Calculations on a (001)-oriented RhSbS surface [No. 198] (d<sub>slab</sub> = 6.0 Å) with mTASK yield an IP of 4.71 eV.

Calculations on 24R-SiC with MS0 yield a calculated max. energy gap near E<sub>F</sub> of 2.241 eV and a calculated HOMO-LUMO gap of 2.241 eV. In the lab, SiC (R3m) shows a band gap of 2.73 eV (24R, 8 K, exciton energy gap).

Calculations on a neutral O vacancy (V<sub>O</sub>) (site 3 of 3) in B-Ta<sub>2</sub>O<sub>5</sub> (simulation box of 28 atoms) with GW (G₀W₀@PBE) yield a calculated max. energy gap near E<sub>F</sub> of 2.046 eV and a calculated HOMO-LUMO gap of 1.472 eV. Experiment gives undoped Ta2O5 (phase not stated) a band gap of 3.9 eV.

With r2SCAN meta-GGA, we obtain for Ag<sub>8</sub>Au [No. 139] an a-axis length of 8.695 angstrom, a c of 4.119 angstrom, a density ρ of 11.30 g/cm3, a mean NN distance of 2.895 angstrom and a minimum distance between any two atoms of 2.892 angstrom.

With DFT (PBEsol), we obtain for Ni<sub>3</sub>PtPd<sub>2</sub>FeMn [No. 47] an average volume per atom of 12.5 Å3/atom.

With r2SCAN meta-GGA, we obtain for a neutral Ti vacancy (V<sub>Ti</sub>) in Al<sub>4</sub>Ti<sub>2</sub>Sc [No. 139] (28 atoms per supercell, pure elements as reference) a formation enthalpy of 2.48 eV.

Calculations on a substitutional S impurity at the P site (S<sub>P</sub>) in Fe<sub>2</sub>SrP<sub>4</sub> [No. 139] (1 out of 16) with SevenNet-l3i5 (machine-learned potential) yield a substitution energy of 0.27 eV.

With HSE06 hybrid DFT, we obtain for a substitutional S impurity at the Br site (S<sub>Br</sub>) in HgBa<sub>2</sub>O<sub>2</sub>Br<sub>2</sub> [No. 12] (1 out of 8) an a-axis length of 12.22 angstrom, a unit-cell edge length b of 4.292 angstrom, a c of 8.361 angstrom, a ⟨d⟩ from the doped site to its 18 NNs of 3.886 angstrom and a per-atom volume change ΔV/V<sub>0</sub> of -0.147 %.

With DFT-LDA, we obtain for a substitutional Br impurity at the S site (Br<sub>S</sub>) in 3R beta-CuCNS (1 out of 8) (remark: doubtful: it includes the strain energy of another functional's geometry) a substitution energy of 3.34 eV.

Calculations on Ag<sub>4</sub>Au<sub>4</sub>Pt [No. 139] with r2SCAN+D3(BJ)-ATM yield a formation enthalpy of -0.06 eV atom⁻¹.

With HSE06 hybrid DFT, we obtain for a (101)-oriented Rb<sub>2</sub>TeCl<sub>2</sub>Br<sub>4</sub> surface [No. 87] (d<sub>slab</sub> = 12.2 Å) an electron affinity χ of 3.48 eV.

With DD-RSH-CAM, we obtain for a substitutional Be impurity at the Si site (Be<sub>Si</sub>) in zircon-type ZrSiO<sub>4</sub> (1 out of 8) a calculated max. energy gap near E<sub>F</sub> of 4.413 eV, a calculated HOMO-LUMO gap of 1.378 eV, a net spin magnetisation per cell of 2 Bohr magnetons and a highest spin magnetic moment among all atomic sites of 0.445 Bohr magnetons. As measured, undoped ZrSiO4 (body-centred tetragonal, I41/amd) has a band gap of 6.5 eV (approximate experimental value).

With r2SCAN+SOC, we obtain for SnCuBa [No. 12] an average volume per atom of 29.9 Å3/atom.

With GAM, we obtain for a neutral Ga-on-In antisite (Ga<sub>In</sub>) in AlGa<sub>2</sub>InP<sub>4</sub> [No. 82] (simulation box of 40 atoms) a calculated max. energy gap near E<sub>F</sub> of 2.122 eV and a calculated HOMO-LUMO gap of 2.122 eV.

With DFT (PBEsol), we obtain for a (10-10)-oriented wurtzite LiBr surface [No. 186] (d<sub>slab</sub> = 7.2 Å) a surface energy of 0.18 J m⁻².

With DFT-LDA, we obtain for Al<sub>2</sub>Ga<sub>2</sub>InAs<sub>5</sub> [No. 8] a density of states N(E) averaged over approximately E<sub>F</sub> ± 0.4 eV of 0.468 states/eV per atom.

With optB88-vdW, we obtain for a neutral C vacancy (site 3 of 4) in Hf5ZrC4N2 [P3m1] (48-atom cell) a density of states N(E) averaged over approximately E<sub>F</sub> ± 0.4 eV of 0.211 states/eV per atom.

Calculations on a (11-20)-oriented Bi<sub>6</sub>AgPt surface [No. 148] (d<sub>slab</sub> = 7.0 Å) with PET-MAD-S 1.6 (machine-learned potential) yield a surface energy of 0.31 J m⁻².

With r2SCAN+SOC, we obtain for a substitutional Pd impurity at the Cu site (Pd<sub>Cu</sub>) (site 3 of 3) in SnGa<sub>3</sub>Cu<sub>4</sub>Sr<sub>2</sub> [No. 115] (25% Pd doping) a density of states N(E) averaged over approximately E<sub>F</sub> ± 0.4 eV of 0.439 states/eV per atom.

With r2SCAN+SOC, we obtain for TaSb [P213] a density of states N(E) averaged over approximately E<sub>F</sub> ± 0.4 eV of 0.640 states/eV per atom.

Calculations on a neutral Ti vacancy (V<sub>Ti</sub>) in Cu<sub>2</sub>TiSb [No. 123] (simulation box of 32 atoms) with SG4 yield a density of states N(E) averaged over approximately E<sub>F</sub> ± 0.4 eV of 0.536 states/eV per atom.

Calculations on a substitutional Ir impurity at the Ru site (Ir<sub>Ru</sub>) in CsCl-type RuSi (1 out of 16) with HSE06 hybrid DFT yield a density of states N(E) averaged over approximately E<sub>F</sub> ± 0.4 eV of 0.115 states/eV per atom.

Calculations on Ni2CuIn [I-4m2] with DFT (PBEsol) yield an average volume per atom of 12.8 Å3/atom.

Calculations on the (110) surface of SnS2 [I-42d] (8.1 Å film) with MS0 yield a surface energy of 0.60 J m⁻².

Calculations on a (001)-oriented ScBN<sub>2</sub> surface [No. 12] (d<sub>slab</sub> = 14.6 Å) with r2SCAN meta-GGA yield a surface energy of 0.66 J m⁻².

Calculations on a neutral Cl vacancy (Vac<sub>Cl</sub>) in VInMgCl<sub>6</sub> [No. 149] (simulation box of 27 atoms) with r2SCAN+rVV10 yield a density of states N(E) averaged over approximately E<sub>F</sub> ± 0.4 eV of 0.202 states/eV per atom, a spin polarization around the Fermi energy of 99.03 %, a net spin magnetisation per cell of 7 Bohr magnetons and a highest spin magnetic moment among all atomic sites of 2.163 Bohr magnetons.

With SG4, we obtain for Au4Ag5In [C2/m] a calculated band gap of 0.00 eV.

Calculations on a (100)-oriented CaB<sub>2</sub>C<sub>2</sub> surface [No. 140] (d<sub>slab</sub> = 8.0 Å) with DFT-LDA yield an IP of 5.34 eV.

Calculations on SnMgN<sub>2</sub> [No. 122] with DFT (PBEsol) (remark: doubtful) yield an orientationally averaged electronic relative permittivity ε<sub>r</sub>,∞ of 6.412 and a long-wavelength index of refraction (isotropic average) of 2.532.

Calculations on a substitutional Ti impurity at the Mo site (Ti<sub>Mo</sub>) in Mo<sub>2</sub>WTaN<sub>4</sub> [No. 164] (1 out of 8) with HSE06 hybrid DFT yield a substitution energy of -3.68 eV.

With r2SCAN+SOC, we obtain for a substitutional Ga impurity at the Ge site (Ga<sub>Ge</sub>) in PtZrGe [No. 186] (1 out of 12) (remark: doubtful: it includes the strain energy of another functional's geometry) a substitution energy of -0.33 eV.

With mBEEF, we obtain for the (101) surface of Rb2TeCl6 [I4/m] (5.9 Å film) a calculated band gap of 3.17 eV. When bulk Rb2TeCl6 (Fm-3m) is measured, the optical gap is 2.38 eV (300 K, diffuse reflectance).